Computed values

ZrTiSe2Te2 (space group P3m1) | rVV10 | mean density of states in a window of roughly ±0.2 eV centred on EF 0.365 states/eV per atom | G_Hill 18.48 GPa | E_VRH 46.42 GPa | second-order elastic constant C11 81.49 GPa | second-order elastic constant C12 21.36 GPa | second-order elastic constant C13 14.82 GPa
antiperovskite HgMn3N | DFT-PBEsol (remark: not the ground state) | mean density of states in a window of roughly ±0.2 eV centred on EF 1.120 states/eV per atom | spin polarization near the Fermi level -12.93 % | max. atomic spin moment ms 2.208 μB
CuIrZr4 (space group Cmmm, orthorhombic) | DFT-HSE06 | mean density of states in a window of roughly ±0.2 eV centred on EF 0.425 states/eV per atom | G_Hill 62.11 GPa | E_VRH 162.2 GPa | Poisson's ratio from the Hill-averaged bulk and shear moduli 0.306 | longitudinal sound speed in the polycrystalline material 4.987 km s⁻¹ | polycrystalline shear wave velocity 2.638 km s⁻¹
InSr3O (space group Pm-3m, cubic), on the lattice of Ba3InO | v2-sregTM | mean density of states in a window of roughly ±0.2 eV centred on EF 0.839 states/eV per atom
ZnRhMg (space group Amm2, orthorhombic), +3% biaxial strain in the (100) plane, other dimensions held | v2-sregTM | mean density of states in a window of roughly ±0.2 eV centred on EF 0.269 states/eV per atom
Al4FeMn3 (space group P4/mmm, tetragonal), +3% biaxial strain in the (110) plane, other dimensions held | HSE03 (remark: doubtful: it relaxed to a cell whose proportions differ from the given one's by over 8%) | mean density of states in a window of roughly ±0.2 eV centred on EF 0.363 states/eV per atom | spin polarization near the Fermi level -49.57 % | max. atomic spin moment ms 4.116 μB | strain energy 12.25 meV/atom | ⟨σ∥⟩ (tension positive) 4.486 GPa
Nb3Ta4 (space group I4/mmm, tetragonal) | WC | mean density of states in a window of roughly ±0.2 eV centred on EF 1.389 states/eV per atom
Ag8Cu (space group I4/mmm, tetragonal) | LDA+SOC (remark: doubtful) | mean density of states in a window of roughly ±0.2 eV centred on EF 0.258 states/eV per atom
D019 SnFe3, -0.5% uniaxial strain along [1-100] | HSE12 | mean density of states in a window of roughly ±0.2 eV centred on EF 0.267 states/eV per atom | spin polarization near the Fermi level -18.19 % | max. atomic spin moment ms 3.165 μB [measured: unstrained SnFe3 (D0_19, P63/mmc): ordered moment = 2.27 μB (for Fe, 77 K)]
L12 Au3Pd (space group Pm-3m, cubic) | DFT-PBEsol (remark: doubtful) | mean density of states in a window of roughly ±0.2 eV centred on EF 0.322 states/eV per atom | avg. Fermi velocity vF 8.326 10⁵ m/s
Sb4GaNAs4 (space group I-4, tetragonal) | WC | mean density of states in a window of roughly ±0.2 eV centred on EF 0.159 states/eV per atom
ZrSiNbN3 (space group P3m1, trigonal) | PBEsol+SOC | mean density of states in a window of roughly ±0.2 eV centred on EF 0.289 states/eV per atom
TaCo2Al (space group Fm-3m), -0.75% uniaxial strain along [110] | WC | mean density of states in a window of roughly ±0.2 eV centred on EF 0.445 states/eV per atom | avg. Fermi velocity vF 2.869 10⁵ m/s | spin polarization near the Fermi level 17.41 % | max. atomic spin moment ms 1.009 μB [measured: unstrained TaCo2Al (Fm-3m): ordered moment = 0.75 μB (for Co)]
Cu4PtCoMg2 (space group I4/mmm, tetragonal) | DFT (LDA) (remark: not the ground state) | mean density of states in a window of roughly ±0.2 eV centred on EF 0.543 states/eV per atom | spin polarization near the Fermi level -56.80 % | max. atomic spin moment ms 0.838 μB
Sc2IrAg (space group P4/mmm) | DFT-PBEsol | mean density of states in a window of roughly ±0.2 eV centred on EF 0.619 states/eV per atom | avg. Fermi velocity vF 4.892 10⁵ m/s | G_Hill 50.14 GPa | E_VRH 133.8 GPa | second-order elastic constant C11 222.0 GPa | second-order elastic constant C12 80.74 GPa
Ir3V2Si (space group P4/mmm, tetragonal) | LAK | mean density of states in a window of roughly ±0.2 eV centred on EF 0.582 states/eV per atom
Zr2Se (space group P63/mmc, hexagonal) | WC | mean density of states in a window of roughly ±0.2 eV centred on EF 0.529 states/eV per atom
Ag3Te2 (space group P4mm) | MS1 | mean density of states in a window of roughly ±0.2 eV centred on EF 0.448 states/eV per atom
VSb2 (space group I4/mcm), -1% biaxial strain in the (110) plane | WC | mean density of states in a window of roughly ±0.2 eV centred on EF 0.846 states/eV per atom
In2NaRbSi2 (space group P4mm, tetragonal) | DFT-r2SCAN | mean density of states in a window of roughly ±0.2 eV centred on EF 0.162 states/eV per atom
Ga2NbZr3C2 (space group P3m1, trigonal) | WC | mean density of states in a window of roughly ±0.2 eV centred on EF 0.366 states/eV per atom
MoZrN (space group P4/nmm, tetragonal), +0.5% uniaxial strain along [110] | DFT-r2SCAN | mean density of states in a window of roughly ±0.2 eV centred on EF 0.398 states/eV per atom | Drude plasma energy ħω_p averaged over directions 4.994 eV | (ρλ)_avg over directions 12.46 10⁻¹⁶ Ω m² | strain energy 0.392 meV/atom | uniaxial normal stress (compression negative) 2.030 GPa
Ru2ZrSi2 (space group I4/mmm, tetragonal) | DFT (LDA) | mean density of states in a window of roughly ±0.2 eV centred on EF 0.426 states/eV per atom
WO2 (space group Fm-3m), -1% biaxial strain in the (001) plane | DFT-r2SCAN | mean density of states in a window of roughly ±0.2 eV centred on EF 1.419 states/eV per atom | avg. Fermi velocity vF 1.854 10⁵ m/s | Drude plasma energy ħω_p averaged over directions 4.025 eV | basal-plane Drude plasma energy ħω_p 3.937 eV | free-carrier plasma energy in the c direction 4.196 eV | (ρλ)_avg over directions 6.701 10⁻¹⁶ Ω m²
AuIrPdTi (space group I-4m2, tetragonal), on the lattice of TiPdNiAu | WC | mean density of states in a window of roughly ±0.2 eV centred on EF 0.493 states/eV per atom | avg. Fermi velocity vF 4.293 10⁵ m/s
1T-tantalum(IV) selenide, +2% uniaxial strain along [1-100], other dimensions held | rVV10 | mean density of states in a window of roughly ±0.2 eV centred on EF 0.592 states/eV per atom | avg. Fermi velocity vF 4.659 10⁵ m/s | strain energy 3.628 meV/atom | uniaxial normal stress (compression negative) 2.359 GPa
Ga2Ru2YC (space group P4/mmm, tetragonal) | r2SCAN+SOC | mean density of states in a window of roughly ±0.2 eV centred on EF 0.477 states/eV per atom
Ru2Ti2C3N (space group Cmmm, orthorhombic) | HSE12s | mean density of states in a window of roughly ±0.2 eV centred on EF 0.384 states/eV per atom
NiTiHf2 (space group P4mm, tetragonal) | DFT-HSE06 | mean density of states in a window of roughly ±0.2 eV centred on EF 0.785 states/eV per atom | avg. Fermi velocity vF 3.183 10⁵ m/s
RhIrMo2 (space group P4/mmm, tetragonal) | DFT-PBEsol | mean density of states in a window of roughly ±0.2 eV centred on EF 0.531 states/eV per atom | avg. Fermi velocity vF 6.819 10⁵ m/s | G_Hill 183.8 GPa | E_VRH 462.5 GPa | second-order elastic constant C11 466.2 GPa | second-order elastic constant C12 271.7 GPa
Pd5Mn (space group P-62m, hexagonal), +2.25% shear strain between [1-100] and [11-20] | TM (remark: not the ground state) | mean density of states in a window of roughly ±0.2 eV centred on EF 1.206 states/eV per atom | spin polarization near the Fermi level 6.91 % | max. atomic spin moment ms 3.946 μB
InGaPBi (space group P2221, orthorhombic) | SCAN | mean density of states in a window of roughly ±0.2 eV centred on EF 0.058 states/eV per atom